First-principles data

crystal & symmetry & functional & result & experiment \\
\hline
Rb$_2$AuBi & Cmcm & HSE06 & computed band-gap energy 1.49 eV & - \\
akimotoite (magnesium metasilicate) & R$\bar{3}$ & r2SCAN0 & volume 8.6 Å³ per atom & volume 8.75 Å³/atom (diffraction) \\
KMnBi & P4/nmm & r²SCAN & bulk modulus 23 GPa; G 15 GPa; Young's modulus of elasticity 37 GPa & - \\
CaCe(AsO4)2 & I-4m2 & r²SCAN & magnetic moment per atom 0.00 μ_B/atom & - \\
Cr3F7 & P21/m & r2SCAN+U & maximum local magnetic moment 2.92 μ_B; net magnetization 0.00 T; min(E$_{non}$-FM) − E$_{FM}$ -59 meV per magnetic atom & - \\
NiMnF$_6$ & R$\bar{3}$ & r²SCAN & volume 11.4 Å³ per atom & - \\
YCu$_2$Si$_2$ & I4/mmm & PBE & formation energy from the elements -0.60 eV per atom & - \\
MgHPO$_4$ & P2$_1$ & r²SCAN & formation energy from the elements -2.35 eV per atom & MgHPO4 (phase not stated): formation enthalpy -413.6 kcal/mol (single crystal) \\